crystal	space group	system	method	remark	result	experiment
Ag3NiAl4	P4/mmm, #123	-	optB86b-vdW	-	average DOS within approximately ±0.2 eV of the Fermi level 0.328 states/eV per atom	-
GaAl2N3	P-3m1, #164	uniaxially strained by -1% along [11-20]	SCAN	-	theoretical band gap 3.5 eV	GaAl2N3 (alloy, P63mc): band gap 4.87 eV (film, optical transmittance and reflectance)
TiRh2Sn	Fmmm, #69	-	MS0	-	atomic volume 15 Å³ per atom	-
MgZn2WO6	R3	-	PET-OMat-S (machine-learned potential)	-	C44 61.15 GPa; polycrystalline Poisson's ratio ν (Hill average) 0.291; speed of sound (longitudinal, polycrystalline) 6.036 km s⁻¹; transverse acoustic velocity vT in polycrystalline form 3.276 km s⁻¹; ΘD (elastic) 486.9 K	-
Cr3Si-type V3Ge	-	-	AM05	-	atomic volume 13 Å³ per atom	volume 13.61 Å³/atom (diffraction)
Zr2Ti	I4/mmm, #139	-	DFT (PBEsol)	-	mass density 6.324 g/cm3; average nearest-neighbor distance 2.950 Å; length of lattice vector a 3.604 Å; c lattice constant 9.311 Å; avg. NN distance at the Ti site (8 neighbors) 2.950 Å	-
CaY2Al9	R-3m, #166	-	SevenNet-l3i5 (machine-learned potential)	-	atomic volume 20 Å³ per atom	-
PbSc2RuO6	R3	-	DFT (r2SCAN)	without LO-TO splitting	top zone-centre optical mode 628 1/cm	-
Li3Cl2At	Imm2, #44	+1.2% isotropic strain within the (001) plane	DFT (r2SCAN)	-	longest center-to-vertex distance in the Li coordination polyhedron 2.422 Å; strain along the (001) plane normal -2.079 %	-
chalcostibite CuSbS2	Pnma	+0.5% uniaxial strain along [001]	DFT (r2SCAN)	-	longest center-to-vertex distance in the Sb coordination polyhedron 2.584 Å; average lateral strain -0.106 %	-
Y2Cu6B	Fm-3m	-	DFT (r2SCAN)	-	ΔEf 0.0 eV/atom	-
MnNi7	Fm-3m, #225	-	DFT (PBEsol)	-	net magnetization 1.0 μ_B/atom	-